Calculated properties

According to GW (G0W0@r2SCAN), NbPtIn in F-43m has a calculated band gap of 1.0 eV. At the HSE06 level, Pb2HfSnO6 in R3 shows a calculated smallest direct gap of 4.576 eV. At the PET-OMat-S (machine-learned potential) level, NbRu5Si4 in P4/mmm shows a lowest optical phonon at the zone centre (negative if imaginary) of 40.81 cm⁻¹. At the r²SCAN level, α-tin in Fd-3m (+0.5% biaxial strain in the (110) plane) shows a volume of 36 Å³ per atom. In experiments on unstrained Sn (Fd-3m), the volume is 34.19 Å³/atom (diffraction). At the PET-MAD-S 1.6 (machine-learned potential) level, NaMg2AlSe4 in I-42m shows a bulk modulus of 42 GPa. At the HSE06 level, calcium orthostannate in Pbam (+3% biaxial strain in the (001) plane) (remark: without LO-TO splitting) shows a highest zone-center phonon of 604 cm⁻¹. According to LDA, Cu2Al2SeSTe2 in C2 has a formation energy of -0.5 eV per atom. According to r²SCAN, Rh2NiSb in I4/mmm has a volume of 14 Å³ per atom. At the PET-MAD-S 1.6 (machine-learned potential) level, spinel Sc2CdSe4 shows a formation energy of -1.6 eV per atom. According to HSE06, NbCu2 in Immm (on the lattice of NbPd2) has a calculated band gap of 0.0 eV. According to PET-OMat-S+D3(BJ) (machine-learned potential), B7N5P2 in I-4m2 has an elastic constant C44 of 277.6 GPa, a Poisson's ratio (Hill average) of 0.179, a Vickers hardness (empirical estimate) of 33.70 GPa, a longitudinal speed of sound in a polycrystal of 12.97 km/s, a transverse speed of sound in a polycrystal of 8.110 km/s and an elastic Debye temperature of 1374 K. At the PBEsol level, ZrSn2Ga in I4/mmm shows a formation energy of -0.3 eV per atom. According to PBEsol, In2Al2AsSb3 in Pmm2 has a hole mass (harmonic mean over directions) of 0.071 m_e, a shear modulus (Hill average) of 25.73 GPa, a Young's modulus (Hill average) of 66.10 GPa, a Poisson's ratio (Hill average) of 0.285 and a Vickers hardness (empirical estimate) of 3.885 GPa. According to PET-OMat-S (machine-learned potential), CaSr4Se3S2 in Cm has a volume of 29 Å³ per atom. According to PBEsol, TaW2N3 in Cm has a volume of 10 Å³ per atom. According to r²SCAN, Au3Ga3SSe5 in Cm (on the lattice of In3Ga3SSe5) has a density of states within about 0.4 eV of the Fermi level of 0.293 states/eV per atom.